With DFT-PBE, we obtain for CaPbTi2O6 in P4mm a volume of 13.4 Å³ per atom. Calculations on Na2TaNbO6 in P4/mmm (uniaxial strain ∥ [110]: +2.4%) with PET-OMat-S (machine-learned potential) yield a volume of 12.9 Å³ per atom. With DFT-PBE, we obtain for fluorite-type AuAl2 a volume of 18.8 Å³ per atom. Measurements on it find a volume of 18.00 Å³/atom (diffraction). Calculations on Li2SiO3 in Cmc21 with MACE-MPA-0 (machine-learned potential) yield a volume of 10.2 Å³ per atom. When Li2SiO3 (Cmc21) is measured, the volume is 9.83 Å³/atom (298 K, diffraction).